DFT results

Q: What does PBE give for w-BN (space group P63mc)?
A: The polycrystalline shear modulus in the Voigt-Reuss-Hill approximation is 381.9 GPa, the Hill-averaged Young's modulus is 853.2 GPa, the second-order elastic constant C11 is 922.8 GPa, the second-order elastic constant C12 is 128.8 GPa and the second-order elastic constant C13 is 57.92 GPa.
As measured, BN (hexagonal, P63/mmc) has a Young's modulus of 84 GPa (ceramic). As measured, BN (zincblende, F-43m) has a shear modulus of 410 GPa (ceramic, resonance ultrasound spectroscopy with micromechanics correction).

Task: estimate the SevenNet-l3i5 (machine-learned potential) result for TiAlO3 (space group R3c).
Answer: polycrystalline shear modulus in the Voigt-Reuss-Hill approximation 79.75 GPa, Hill-averaged Young's modulus 212.3 GPa, second-order elastic constant C11 344.9 GPa, second-order elastic constant C12 183.5 GPa, second-order elastic constant C13 136.8 GPa and second-order elastic constant C33 296.7 GPa